Task: estimate the PBE+D3(BJ) result for wurtzite MgO (P6_3mc, No. 186) (uniaxially strained by -0.8% along [1-100]).
Answer: energy relative to the unstrained cell 0.288 meV/atom and uniaxial stress, positive in tension -0.925 GPa

Task: estimate the MACE-MPA-0 (machine-learned potential) result for ilmenite-type ZnSiO3 (R-3).
Answer: elastic constant C44 19.84 GPa

Q: What does PBE+D3(BJ) give for PtSTe (P6_3mc, No. 186)?
A: The energy of formation is -0.03 eV per atom.

Task: estimate the PBE result for Pb2SiSe4 (P21/c) (+3% uniaxial strain along [001], other dimensions held).
Answer: energy relative to the unstrained cell 1.701 meV/atom and uniaxial stress, positive in tension 0.606 GPa

Q: What does PBE give for VTiGeSi3 (C2, No. 5)?
A: The volume is 13.9 Å³ per atom.

Task: estimate the r2SCAN result for MoTi3Si3Ge (Pm, No. 6) (uniaxially strained by -1% along [100]).
Answer: longest distance from Ge to its first shell of neighbours 2.914 Å and mean transverse strain 0.221 %

Task: estimate the MACE-MPA-0 (machine-learned potential) result for BiRuSr2O6 (P4/mmm, No. 123).
Answer: volume 14.8 Å³ per atom

Q: What does MACE-MPA-0 (machine-learned potential) give for Pb2ZrNbO6 (P4/mmm) (-1.5% uniaxial strain along [001])?
A: The energy relative to the unstrained cell is 2.269 meV/atom and the uniaxial stress, positive in tension is -3.456 GPa.

As measured, PbS (Fm-3m) has a highest zone-centre phonon of 65.04 cm⁻¹ (300 K, zone-centre TO phonon).
Task: estimate the PBE result for galena (PbS) (remark: without LO-TO splitting).
Answer: top optical phonon 43 cm⁻¹

Q: What does RPBE give for anti-Ruddlesden-Popper Ca4Sb2O (I4/mmm, No. 139)?
A: The calculated band gap is 1.09 eV.

Q: What does PBE give for Si2CGe (Cm, No. 8)?
A: The lattice constant a is 10.95 Å, the lattice constant b is 3.110 Å, the lattice constant c is 11.27 Å, the density is 3.930 g/cm³, the mean distance to the nearest neighbour is 2.074 Å and the β of the conventional cell is 111.5 °.

Q: What does PBEsol give for a freestanding sheet of HSnPO3 (uniaxial strain of +2.25% in the sheet plane, transverse to the shortest primitive vector, no Poisson relaxation)?
A: The hole mass (harmonic mean over directions) is 1.451 m_e, the energy relative to the unstrained cell is 0.044 meV/atom and the uniaxial stress, positive in tension is 0.291 N/m.

Task: estimate the PBEsol result for Hf2TaC3 (C2/m).
Answer: calculated band gap 0.00 eV

Task: estimate the PBEsol result for Co4Ni3Cu (Pmmm).
Answer: net moment 1.07 μB per atom

Task: estimate the rigid-ion Morse (force field) result for rutile SnO2.
Answer: energy relative to the P6222 structure -521.2 meV/atom

Q: What does HSE06@PBE give for MgCd3Te4 (P3m1) (+3% uniaxial strain along [11-20], other dimensions held)?
A: The calculated band gap is 1.48 eV.